compound; symmetry; system; method; result; measured
MgPd₂Ag₃ intermetallic; P6/mmm; -; r²SCAN+SOC; volume per atom 18.6 Å3/atom; -
scandium indium aluminum nitride ScInAl₂N₄; I4̄; -; PBEsol; volume per atom 12.5 Å3/atom; -
W₄RhAl₅ intermetallic; P4/m; -; SG4; volume per atom 14.7 Å3/atom; -
Sb3Se2; R-3m; -3.6% biaxial strain in the (0001) plane; LDA; calculated band gap 0.00 eV; -
ZrPt₂S₅Se; Cm; -; r²SCAN+rVV10; "theoretical density 6.168 g/cc; mean nearest-neighbour distance 2.429 Å; lattice parameter a 13.62 Å; lattice parameter b 3.593 Å; c lattice constant 8.316 Å; angle between the a and c axes of the conventional cell 107.6 degrees"; -
indium aluminum gallium nitride In₄AlGaN₆; Pm; under uniaxial strain of +2% in the [100] direction, other dimensions fixed; PBEsol; "E(ε) − E(0) 4.438 meV/atom; uniaxial stress (+ tensile, − compressive) 5.089 GPa"; -
Al2Ga2N3P; Cm; -; PET-MAD-S 1.6 (machine-learned potential); E_form -0.80 eV per atom; -
Ag2Au3Zn; P4/mmm; -; MS-B86bl; electronic density of states near the Fermi level (within about 0.2 eV) 0.272 states/eV per atom; -
tantalum tungsten nitride Ta₂WN₃; P6̄2c; constrained to the Ta₂NbN₃ lattice; PBEsol; electronic density of states near the Fermi level (within about 0.4 eV) 0.388 states/eV per atom; -
GaN; R3m; -; r²SCAN+D4; volume per atom 11.3 Å3/atom; GaN (P63mc): volume = 11.52 Å³/atom (diffraction)
iron gallium silicide FeGaSi; F4̄3m; -; LDA (VWN); "electronic density of states near the Fermi level (within about 0.2 eV) 0.775 states/eV per atom; mean Fermi velocity ⟨vF⟩ 4.446 10⁵ m/s"; -
chalcopyrite zinc silicon diarsenide; I4̄2d; -; r²SCAN; "min. optical phonon freq. at Γ (imag. as negative) 81.23 cm^-1; Tr(κL)/3 at room temperature 21.89 W/(m K); κL (⊥ c, 300 K) 21.92 W/(m K); lattice thermal conductivity in the c direction at room temperature 21.83 W/(m K); average κL at room temperature (isotopically pure) 22.78 W/(m K)"; thermal conductivity = 14 W/(m K) (298 K), thermal conductivity = 14 W/(m K) (300 K)